cubic TiS2 [Fd-3m], Si substituting for Ti, 1 in 16
functional: r²SCANh
calculated largest spacing between adjacent energy levels near the Fermi level: 0.324 eV
calculated gap between the highest occupied and lowest unoccupied levels: 0.324 eV
experimental value: undoped TiS2 (C6 (CdI2 type), P-3m1): optical gap 0.7 eV (298 K, near-stoichiometric, slightly Ti-rich)

CsAgBr2Cl [I4/mmm], neutral Br-on-Ag antisite (4-fold site), 30-atom cell
functional: DFT-HSE06
calculated largest spacing between adjacent energy levels near the Fermi level: 2.266 eV
calculated gap between the highest occupied and lowest unoccupied levels: 0.000 eV
largest local spin magnetic moment μ_spin: 0.184 μ_B

NbOBr2, Sb substituting for Nb in a sheet, 1 in 8
functional: DFT-HSE06
calculated largest spacing between adjacent energy levels near the Fermi level: 1.210 eV
calculated gap between the highest occupied and lowest unoccupied levels: 1.210 eV

scheelite-type lutetium orthovanadate, Ge replacing vanadium, on 1 of 4 sublattice sites
functional: CAM-B3LYP
remark: doubtful: a hybrid seldom loses a moment, so this one has probably kept a false state from its start
calculated largest spacing between adjacent energy levels near the Fermi level: 5.288 eV
calculated gap between the highest occupied and lowest unoccupied levels: 0.000 eV
total magnetic moment per cell: 0.000 μ_B
largest local spin magnetic moment μ_spin: 0.000 μ_B
experimental value: undoped LuVO4 (I41/amd): band gap 3.76 eV (optical absorption)

rhombohedral InTl2YBr6 [R3, No. 146], Cd replacing Tl (site 2 of 2), on 1 of 6 sublattice sites
functional: DFT-PBEsol
calculated largest spacing between adjacent energy levels near the Fermi level: 1.337 eV
calculated gap between the highest occupied and lowest unoccupied levels: 0.203 eV

monoclinic Bi2Ba5O2 [C2/m, No. 12]
functional: HSE12s
calculated largest spacing between adjacent energy levels near the Fermi level: 1.359 eV
calculated gap between the highest occupied and lowest unoccupied levels: 1.359 eV

monoclinic InBi2Se4I [C2/m, No. 12], neutral Kr in an interstitial position, supercell of 24 atoms
functional: evGW0@r²SCAN
calculated largest spacing between adjacent energy levels near the Fermi level: 1.542 eV
calculated gap between the highest occupied and lowest unoccupied levels: 1.542 eV

monoclinic BaGeAs2O8 [C2/m, No. 12], neutral native Ge interstitial, supercell of 36 atoms
functional: DD-r²SCANH
calculated largest spacing between adjacent energy levels near the Fermi level: 4.974 eV
calculated gap between the highest occupied and lowest unoccupied levels: 4.974 eV

orthorhombic Sn2CsBr5 [Fmmm, No. 69], neutral Sn vacancy, supercell of 32 atoms
functional: DFT-HSE06
remark: doubtful
calculated largest spacing between adjacent energy levels near the Fermi level: 1.763 eV
experimental value: undoped Sn2CsBr5 (I4/mcm): optical gap 3.3 eV (powder, diffuse reflectance)

monoclinic ordered Sc0.375In0.375Ga0.25N [C2/m, No. 12], neutral In vacancy (site 1 of 2), supercell of 48 atoms
functional: DFT-HSE06
calculated largest spacing between adjacent energy levels near the Fermi level: 1.392 eV
calculated gap between the highest occupied and lowest unoccupied levels: 0.000 eV
total magnetic moment per cell: 3 μ_B
largest local spin magnetic moment μ_spin: 0.576 μ_B

tetragonal CrLiKO4 [I-4, No. 82], Mo replacing Cr, on 1 of 4 sublattice sites
functional: r²SCAN+rVV10
calculated largest spacing between adjacent energy levels near the Fermi level: 3.398 eV
calculated gap between the highest occupied and lowest unoccupied levels: 3.398 eV

orthorhombic black phosphorus, substitutional C, on 1 of 24 sublattice sites
functional: HSE06+D3(BJ)
calculated largest spacing between adjacent energy levels near the Fermi level: 0.331 eV
calculated gap between the highest occupied and lowest unoccupied levels: 0.000 eV
experimental value: undoped P (black phosphorus, Cmce): band gap 0.31 eV (single crystal, literature experiment)

Cd6S5Se [Pmmm], I substituting for S (site 3 of 3), 1 in 20
functional: DFT-HSE06
calculated largest spacing between adjacent energy levels near the Fermi level: 0.829 eV
calculated gap between the highest occupied and lowest unoccupied levels: 0.000 eV

monoclinic AgAuK2O4 [Pm, No. 6]
functional: PBE0
calculated largest spacing between adjacent energy levels near the Fermi level: 3.137 eV
calculated gap between the highest occupied and lowest unoccupied levels: 3.137 eV

rhombohedral TlRbI2 [R-3m, No. 166], Pb replacing Tl, on 1 of 7 sublattice sites
functional: HISS
calculated largest spacing between adjacent energy levels near the Fermi level: 2.807 eV
calculated gap between the highest occupied and lowest unoccupied levels: 1.044 eV
total magnetic moment per cell: 1 μ_B
largest local spin magnetic moment μ_spin: 0.513 μ_B

monoclinic Sn3Pb2MgTe6 [C2/m, No. 12]
functional: AM05
calculated largest spacing between adjacent energy levels near the Fermi level: 0.441 eV
calculated gap between the highest occupied and lowest unoccupied levels: 0.441 eV

monoclinic zinc molybdate [P2/c, No. 13], S replacing O (3-fold site), on 1 of 32 sublattice sites
functional: r²SCAN+SOC
calculated largest spacing between adjacent energy levels near the Fermi level: 1.643 eV
calculated gap between the highest occupied and lowest unoccupied levels: 1.643 eV
experimental value: undoped ZnMoO4 (wolframite, P2/c): band gap 3.22 eV

Chevrel-phase Mo3Se4, B replacing Se (3-fold site), on 1 of 16 sublattice sites
functional: DFT-HSE06
remark: doubtful: the result may have an error that comes from the set-up or the analysis
calculated largest spacing between adjacent energy levels near the Fermi level: 0.353 eV
experimental value: undoped Mo3Se4 (Chevrel phase, R-3): band gap 0 eV (a metal, no gap)

tetragonal PtSr2H4 [I4/mmm, No. 139]
functional: PBE0
calculated largest spacing between adjacent energy levels near the Fermi level: 1.997 eV
calculated gap between the highest occupied and lowest unoccupied levels: 1.997 eV

orthorhombic ordered InP0.75As0.25 [I212121, No. 24], Ge replacing As, on 1 of 4 sublattice sites
functional: DFT-HSE06
remark: doubtful
calculated largest spacing between adjacent energy levels near the Fermi level: 0.589 eV
total magnetic moment per cell: 1 μ_B

LiFeSiO4 [Pc], Zn substituting for Li, 1 in 4
functional: DFT-HSE06
calculated largest spacing between adjacent energy levels near the Fermi level: 2.005 eV
calculated gap between the highest occupied and lowest unoccupied levels: 0.264 eV
total magnetic moment per cell: 19 μ_B
largest local spin magnetic moment μ_spin: 4.021 μ_B

triclinic AlBr4 [P-1, No. 2], Cl replacing Br (site 2 of 4), Cl doping level: 12.5%
functional: TASK
calculated largest spacing between adjacent energy levels near the Fermi level: 2.904 eV
calculated gap between the highest occupied and lowest unoccupied levels: 2.904 eV

tetragonal Bi3Mg4Rb [P4/mmm, No. 123], Sr replacing Rb, on 1 of 4 sublattice sites
functional: DFT-HSE06
calculated largest spacing between adjacent energy levels near the Fermi level: 0.595 eV
calculated gap between the highest occupied and lowest unoccupied levels: 0.000 eV

monoclinic SnPb2CaTe4 [P2/m, No. 10], neutral Te vacancy (next to 1 Ca, 3 Pb and 2 Sn), supercell of 32 atoms
functional: GW (G0W0@PBEsol)
calculated largest spacing between adjacent energy levels near the Fermi level: 0.915 eV
calculated gap between the highest occupied and lowest unoccupied levels: 0.915 eV

triclinic CrCaP2O7 [P-1, No. 2]
functional: DFT (LDA)
remark: not the ground state
calculated largest spacing between adjacent energy levels near the Fermi level: 0.857 eV
calculated gap between the highest occupied and lowest unoccupied levels: 0.857 eV

triclinic ordered Cd2Sn2.5Ge0.5O8 [P-1, No. 2], neutral O vacancy (site 5 of 8), supercell of 26 atoms
functional: optPBE-vdW
calculated largest spacing between adjacent energy levels near the Fermi level: 0.972 eV
calculated gap between the highest occupied and lowest unoccupied levels: 0.972 eV

c-boron arsenide, Cu replacing B, on 1 of 27 sublattice sites
functional: EV93
calculated largest spacing between adjacent energy levels near the Fermi level: 0.879 eV
calculated gap between the highest occupied and lowest unoccupied levels: 0.000 eV
experimental value: undoped BAs (zincblende, F-43m): band gap 1.82 eV

NaZr2VF11 [C2/m], Ta substituting for V, 1 in 4
functional: DFT-r2SCAN
calculated largest spacing between adjacent energy levels near the Fermi level: 0.801 eV
calculated gap between the highest occupied and lowest unoccupied levels: 0.330 eV

monoclinic AlWO4 [C2/m, No. 12], Ir replacing W, on 1 of 6 sublattice sites
functional: HSEsol
calculated largest spacing between adjacent energy levels near the Fermi level: 1.576 eV
calculated gap between the highest occupied and lowest unoccupied levels: 1.576 eV
total magnetic moment per cell: 1 μ_B
largest local spin magnetic moment μ_spin: 0.503 μ_B

trigonal PbZr2Ba3O9 [P-3m1, No. 164]
functional: DFT-HSE06
calculated largest spacing between adjacent energy levels near the Fermi level: 4.401 eV
calculated gap between the highest occupied and lowest unoccupied levels: 4.401 eV

orthorhombic ZrI2Cl [Amm2, No. 38]
functional: r²SCANh
remark: doubtful
calculated largest spacing between adjacent energy levels near the Fermi level: 0.945 eV

rhombohedral ordered In0.5Ga0.5P [R3m, No. 160], S replacing P (site 6 of 8), S doping level: 12.5%
functional: MGGAC
calculated largest spacing between adjacent energy levels near the Fermi level: 0.888 eV
calculated gap between the highest occupied and lowest unoccupied levels: 0.000 eV
experimental value: undoped In0.5Ga0.5P (phase not stated): band gap 1.86 eV (lattice-matched to GaAs; varies with ordering)